DFT results

At the HSE06 level, P incorporated on the O sublattice in ilmenite-type magnesium metagermanate [R-3, #148] (1 of 24 replaced) shows a unit cell dimension a of 5.016 Å, a c of 14.00 Å, an average distance from the impurity site to the 4 nearest atoms of 2.297 Å and a relative change in volume per atom of 4.711 %.
At the r2SCAN level, Co2Ni2GeSi3 [Pm, #6] shows a unit cell dimension a of 5.190 Å, a cell parameter along the b axis of 3.193 Å and a c of 5.800 Å.
According to r2SCAN, Pd substituting for Cu in delafossite CuGaO2 [R-3m] (25% Pd) has a unit cell dimension a of 2.954 Å, a c of 17.48 Å, an average distance from the impurity site to the 2 nearest atoms of 2.000 Å and a relative change in volume per atom of 1.156 %.
At the r2SCAN level, MoNiCu [P-6m2] shows a unit cell dimension a of 4.119 Å and a c of 2.515 Å.
At the PBEsol level, Cr3Se8 [R-3, #148] shows a unit cell dimension a of 8.392 Å and a c of 10.63 Å.
At the HSE06 level, Cl incorporated on the F sublattice (2-fold site) in BaYF5 [C2/c, #15] (1 of 20 replaced) shows a unit cell dimension a of 4.610 Å, a cell parameter along the b axis of 16.11 Å, a c of 5.931 Å, an average distance from the impurity site to the 2 nearest atoms of 2.729 Å and a relative change in volume per atom of 3.831 %.
According to r2SCAN, Ag2Zn3Al2 [C2/m, #12] has a unit cell dimension a of 8.633 Å, a cell parameter along the b axis of 3.875 Å and a c of 6.568 Å.
At the r2SCAN level, Rh incorporated on the Ta sublattice in perovskite potassium metatantalate (1 of 8 replaced) shows a unit cell dimension a of 3.984 Å, an average distance from the impurity site to the 6 nearest atoms of 1.982 Å and a relative change in volume per atom of -0.897 %.
According to r2SCAN, Cu incorporated on the Ag sublattice in SrAgCrSe3 [P21/m, #11] (1 of 4 replaced) has a unit cell dimension a of 7.794 Å, a cell parameter along the b axis of 3.959 Å, a c of 9.141 Å, an average distance from the impurity site to the 8 nearest atoms of 2.714 Å and a relative change in volume per atom of -0.756 %.
At the r2SCAN level, Sb incorporated on the Sn sublattice in YRh3Sn2 [P6mm, #183] (1 of 12 replaced) shows a unit cell dimension a of 5.684 Å, a c of 4.211 Å, an average distance from the impurity site to the 6 nearest atoms of 2.643 Å and a relative change in volume per atom of -0.051 %.
According to PBEsol, Sc incorporated on the Fe sublattice in alpha-iron disilicide (25% Sc substitution) has a unit cell dimension a of 2.835 Å, a c of 5.190 Å, an average distance from the impurity site to the 8 nearest atoms of 2.577 Å and a relative change in volume per atom of 14.09 %.
At the r2SCAN level, N incorporated on the S sublattice in Ba3Cr2S6 [R-3c, #167] (1 of 24 replaced) (remark: not the ground state) shows a unit cell dimension a of 11.87 Å, a c of 12.96 Å and a relative change in volume per atom of 0.137 %.
According to r2SCAN, Ag2AuIn [P3m1] has a unit cell dimension a of 3.035 Å, a c of 9.445 Å, a calculated density of 11.62 g cm⁻³, a mean NN distance of 2.904 Å and a shortest interatomic distance d_min of 2.872 Å.
According to HSE06, Cl substituting for Se (3-fold site) in Cs2BaCd2Se4 [C2/m] (1 in 12) has a unit cell dimension a of 17.53 Å, a cell parameter along the b axis of 4.580 Å, a c of 8.791 Å, an average distance from the impurity site to the 3 nearest atoms of 3.118 Å and a relative change in volume per atom of 1.101 %.
At the r2SCAN level, Li incorporated on the Ag sublattice in LaRhAgGa2 [Cmme, #67] (1 of 6 replaced) shows a unit cell dimension a of 6.167 Å, a cell parameter along the b axis of 6.183 Å, a c of 10.42 Å, an average distance from the impurity site to the 5 nearest atoms of 2.506 Å and a relative change in volume per atom of -0.653 %.
According to r2SCAN, Hf incorporated on the Zr sublattice in zirconium titanate [P2/c, #13] (1 of 4 replaced) has a unit cell dimension a of 4.901 Å, a cell parameter along the b axis of 5.177 Å, a c of 5.043 Å, an average distance from the impurity site to the 8 nearest atoms of 2.199 Å and a relative change in volume per atom of -0.514 %.
According to r2SCAN, Cl incorporated on the O sublattice (site 2 of 2) in YScCu2O4 [P-3m1, #164] (1 of 16 replaced) has a unit cell dimension a of 3.431 Å, a c of 11.26 Å, an average nearest-neighbor distance at the doped site of 2.212 Å and a relative change in volume per atom of 2.119 %.
At the r2SCAN level, Co incorporated on the Zn sublattice in MgZnSn [Cmc21, #36] (1 of 8 replaced) shows a unit cell dimension a of 4.421 Å, a cell parameter along the b axis of 7.674 Å, a c of 7.305 Å, an average distance from the impurity site to the 7 nearest atoms of 2.599 Å and a relative change in volume per atom of -2.234 %.
According to r2SCAN, B incorporated on the N sublattice (next to 3 Mo and 3 V) in V3Mo5N8 [P-3m1, #164] (1 of 16 replaced) has a unit cell dimension a of 5.642 Å, a c of 5.535 Å, an average distance from the impurity site to the 6 nearest atoms of 2.156 Å and a relative change in volume per atom of 0.819 %.
At the r2SCAN level, InAuAs2 [C2/m, #12] shows a unit cell dimension a of 11.58 Å, a cell parameter along the b axis of 3.684 Å, a c of 4.385 Å, a calculated density of 8.575 g cm⁻³, a mean NN distance of 2.589 Å and a cell angle beta (conventional cell) of 107.2 °.
At the r2SCAN level, Cd substituting for Zn in BaZn2Bi2 [P-3m1] (1 in 12) shows a unit cell dimension a of 4.730 Å, a c of 8.122 Å, an average distance from the impurity site to the 4 nearest atoms of 2.942 Å and a relative change in volume per atom of 1.021 %.
At the r2SCAN level, Mn incorporated on the Nb sublattice in Hf2Ta3Nb2C7 [R-3m, #166] (16.7% Mn substitution) shows a unit cell dimension a of 3.186 Å, a c of 54.61 Å, an average distance from the impurity site to the 6 nearest atoms of 2.197 Å and a relative change in volume per atom of -0.631 %.
At the PBEsol level, Hf incorporated on the Sr sublattice (12-fold site) in Sr6ZnIn [C2/m, #12] (1 of 24 replaced) shows a unit cell dimension a of 7.932 Å, a cell parameter along the b axis of 7.931 Å, a c of 10.79 Å, an average distance from the impurity site to the 12 nearest atoms of 3.960 Å and a relative change in volume per atom of -3.624 %.
According to r2SCAN, Se incorporated on the Cl sublattice in Sr3SiCl2 [C2/m, #12] (1 of 10 replaced) has a unit cell dimension a of 7.627 Å, a cell parameter along the b axis of 13.61 Å, a c of 4.445 Å, an average distance from the impurity site to the 6 nearest atoms of 3.124 Å and a relative change in volume per atom of -0.389 %.
At the r2SCAN level, SrBi2O6 [P-31m, #162] shows a unit cell dimension a of 5.586 Å, a c of 5.366 Å, a calculated density of 6.889 g cm⁻³, a mean NN distance of 2.168 Å and a Sr–neighbour distance averaged over the 6 closest atoms of 2.565 Å. Experiment gives SrBi2O6 (P-31m) a = 5.541, c = 5.34 Å (diffraction).
At the r2SCAN level, Ag incorporated on the Mg sublattice in MgBeSn2As4 [I-4, #82] (1 of 4 replaced) shows a unit cell dimension a of 5.780 Å, a c of 11.84 Å, an average distance from the impurity site to the 4 nearest atoms of 2.560 Å and a relative change in volume per atom of -0.453 %.
According to r2SCAN, Sn incorporated on the Mg sublattice in dimagnesium tricarbide [Pnnm, #58] (1 of 12 replaced) has a unit cell dimension a of 5.236 Å, a cell parameter along the b axis of 6.724 Å, a c of 3.719 Å and a relative change in volume per atom of 4.662 %.
According to r²SCAN+rVV10, Pb incorporated on the Tl sublattice (next to 3 S) in Tl3SCl [C2/m, #12] (1 of 18 replaced) has a unit cell dimension a of 12.17 Å, a cell parameter along the b axis of 3.988 Å, a c of 12.36 Å, an average distance from the impurity site to the 3 nearest atoms of 2.722 Å and a relative change in volume per atom of -0.470 %.
At the r2SCAN level, PtAuAg2 [R-3m, #166] shows a unit cell dimension a of 2.837 Å, a c of 28.73 Å, a calculated density of 15.12 g cm⁻³, a mean NN distance of 2.837 Å and a shortest interatomic distance d_min of 2.837 Å.
According to r2SCAN, Zn substituting for Nb in Nb [Im-3m] (1 in 32) has a unit cell dimension a of 3.297 Å, an average distance from the impurity site to the 8 nearest atoms of 2.843 Å and a relative change in volume per atom of -0.703 %.
At the r2SCAN level, MgPt3 [Cmmm, #65] shows a unit cell dimension a of 5.618 Å, a cell parameter along the b axis of 7.618 Å and a c of 2.851 Å.
At the r2SCAN level, Mn3FeCo4 [P4/mmm, #123] shows a unit cell dimension a of 2.841 Å and a c of 11.38 Å.